Ca2AgGa (space group P4/mmm) was studied in MS0, where its cell volume per atom equals 25.1 Å^3/atom. Within PET-OMat-S (machine-learned potential), MoPt3 (space group P63/mmc) is found to have a cell volume per atom of 15.5 Å^3/atom. BaGa2O4 (space group P6322) was studied in SevenNet-0 (machine-learned potential), where its cell volume per atom equals 16.6 Å^3/atom. Within r²SCAN, B4 MgSe (+1% (0001) biaxial strain) is found to have a cell volume per atom of 26.6 Å^3/atom. RbAlSi (space group P63/mmc) was studied in PET-OMAD-S (machine-learned potential), where its cell volume per atom equals 29.6 Å^3/atom. Within MS0, TaNbAu2 (space group P4/mmm) is found to have a cell volume per atom of 16.9 Å^3/atom. Cr2Pt3 (space group I4/mmm) was studied in r²SCAN (remark: doubtful: it relaxed to a cell whose proportions differ from the given one's by over 8%), where its cell volume per atom equals 14.8 Å^3/atom. Within r²SCAN, Hg2GeSiAs4 (space group I-4) is found to have a cell volume per atom of 24.7 Å^3/atom. Within r²SCAN+SOC, PdPt3Ag2S6 (space group C2/m) is found to have a cell volume per atom of 18.7 Å^3/atom. Cu2SiS3 (space group Imm2) (-0.75% (010) biaxial strain) was studied in PBEsol+D3, where its cell volume per atom equals 16.8 Å^3/atom. Within HISS, CaNi3ZnAl (space group P2/m) (-0.5% uniaxial strain along [100]) is found to have a cell volume per atom of 14.8 Å^3/atom. Ta6GaSi (space group Pm-3) was studied in HSE06, where its cell volume per atom equals 16.9 Å^3/atom. Within HSE06, Hg4STe3 (space group P3m1) is found to have a cell volume per atom of 33.0 Å^3/atom. BaPbO3 (space group R3m) was studied in r²SCAN, where its cell volume per atom equals 15.8 Å^3/atom. Experiment gives BaPbO3 (C2/m) a volume of 15.47 Å³/atom (diffraction). Within HISS, PdAgNiSn2 (space group P3m1) is found to have a cell volume per atom of 18.1 Å^3/atom. BaSrSc2S6 (space group Cm) was studied in optB88-vdW, where its cell volume per atom equals 25.6 Å^3/atom.